In2Ga2AsP3 (Fmm2) was studied in DFT (PBEsol), where its ΔEf equals -0.27 eV/atom. Within DFT (PBEsol), WTiO₄ (Cmmm, #65) is found to have a density of states N(E) averaged over approximately EF ± 0.2 eV of 0.587 states/eV per atom. Within MACE-MPA-0 (machine-learned potential), Na4Mg2Se3S (Fmm2) is found to have a ΔEf of -1.10 eV/atom. Ni₂GeSi (Pmn2₁, #31) was studied in DFT-LDA, where its calculated bandgap equals 0.00 eV. Within PBE0@PBE, Na2CdSnSe4 (C2/m) is found to have a calculated bandgap of 1.46 eV. SnHf₃O₈ (C2/m, #12) was studied in DFT (PBE), where its ΔEf equals -2.97 eV/atom. An ultrathin sheet of Janus SnSSe (3 layers) was studied in rev-vdW-DF2, where its harmonic mean of the directional hole effective masses equals 0.415 m₀. Within RPBE, the (001) surface of HfZrO4 (P21/m) (7.1 Å film) (remark: doubtful: the cells may differ in a second way, such as a distortion that only some of them made, so their differences needn't come from the stated change) is found to have a calculated Eg^dir of 3.826 eV. An Au-on-Pt substitution in PtCuAl₂ (P4mm, #99) (1 in 8) was studied in r2SCAN meta-GGA, where its substitution energy E_sub equals 1.11 eV. a (10-10)-oriented NaLi₆Sc surface (R-3m, #166) (4.3 Å film) was studied in RPBE, where its work function Φ equals 2.14 eV. Within MACE-MPA-0 (machine-learned potential), a (11-20)-oriented Li₅NCl₂ surface (R-3m, #166) (3.6 Å film) is found to have an E_surf of 0.37 J m⁻². A sheet of B6C3SeS2 was studied in DFT (PBE) (remark: doubtful), where its valence band maximum below the vacuum level equals 4.80 eV. A Nb-on-W substitution in SrWO₄ (C2/c, #15) (1 in 4) was studied in DFT (PBEsol), where its calculated widest band gap in the vicinity of the Fermi level equals 4.127 eV and its calculated energy gap between occupied and unoccupied states equals 0.000 eV. The neutral O self-interstitial in smithsonite (ZnCO₃) (40-atom cell, from the pure elements) was studied in DFT-LDA (remark: doubtful: it includes the strain energy of another functional's geometry), where its formation enthalpy equals 2.40 eV. Within DFT (PBEsol), pyrite-type PtP₂ is found to have a ΔEf of -0.79 eV/atom. Within DFT-LDA, ScInGaAlO₆ (Cm, #8) is found to have an average distance between Ga and its 4 nearest neighbours of 1.854 Å and an average distance between In and its 4 nearest neighbours of 2.071 Å. Within DFT (PBEsol), SnGeSi₂₂ (P1, #1) is found to have a ΔEf of 0.03 eV/atom. A sheet of orthorhombic GeS (Pnma) (1 layer) was studied in rev-vdW-DF2, where its avg. NN distance rNN equals 2.417 Å, its z_max − z_min of the atomic positions equals 2.600 Å, its cell parameter a equals 3.662 Å and its unit-cell parameter b equals 4.352 Å. As measured, Bi2Se3 (trigonal layered, R-3m) has a band gap of 0.2 eV (optical measurement). Within DFT-LDA, Bi₂Se₃ (C2/m, #12) (remark: doubtful: the gap is so narrow that the bands may be crossed or inverted) is found to have a calculated bandgap of 0.04 eV. A (0001)-oriented slab of MgTiO₃ (about 9 Å thick, with Si for the outermost Ti) was studied in DFT (PBE), where its electron affinity equals 3.78 eV. Within DFT (PBE), Sn substituting for As (site 3 of 6) in In5AlAs6 (Cm) (8.33% Sn) is found to have a cell parameter a of 22.66 Å, a unit-cell parameter b of 4.369 Å, a lattice parameter c of 7.485 Å, a doped-site bond distance d_avg, averaged over the 4 nearest neighbours of 2.765 Å and a relative change in volume per atom of 2.261 %. Within LDA+SOC, an In-on-Cd substitution in rock-salt CdO (25% In) is found to have a density of states N(E) averaged over approximately EF ± 0.4 eV of 0.127 states/eV per atom. Within r²SCANh, Mg₂Zn₂H₅F₃ (Cm, #8) (remark: doubtful: it includes the strain energy of another functional's geometry) is found to have a ΔE_mix vs. P-421m MgZnF₄ and P-421m MgZnH₄ of 1.719 meV atom⁻¹. Neutral Pd on the Ga site (9-fold site) in PdGa₅ (I4/mcm, #140) (48-atom cell) was studied in DFT-LDA, where its density of states N(E) averaged over approximately EF ± 0.4 eV equals 0.292 states/eV per atom. The (11-20) surface of CdHgTe2 (P3m1) (9.2 Å film) was studied in optB86b-vdW, where its electron affinity equals 4.18 eV. K₂NaScF₆ (P4/mmm, #123) was studied in PET-MAD-S 1.6 (machine-learned potential), where its ΔEf equals -3.55 eV/atom. Within DFT-LDA, a (11-20)-oriented CuPt-ordered InGaP₂ surface (6.0 Å film) is found to have a valence band maximum below the vacuum level of 5.54 eV. An ultrathin sheet of MnBi₂S₂Te₂ (R3m, #160) (1 layer) was studied in rev-vdW-DF2, where its largest local magnetic moment (spin contribution) equals 4.186 μ_B. a (11-20)-oriented HfTaCN surface (R3m, #160) (7.9 Å film) was studied in SevenNet-0 (machine-learned potential), where its E_surf equals 2.16 J m⁻². Within DFT (PBEsol), MgAl2Si2 (P-3m1) is found to have a volume of 18.8 Å^3/atom. Within DFT (PBEsol), Ti substituting for Cr in CrF3 (R-3c) (1 in 8) is found to have a cell spin magnetic moment of 22 μ_B and a largest local magnetic moment (spin contribution) of 2.466 μ_B. Within r2SCAN meta-GGA, a (100)-oriented Sc₃CoC₄ surface (Immm, #71) (5.1 Å film) is found to have an avg. NN distance rNN of 1.823 Å, a slab thickness between the outermost nuclei of 3.349 Å and a minimum interatomic distance of 1.342 Å.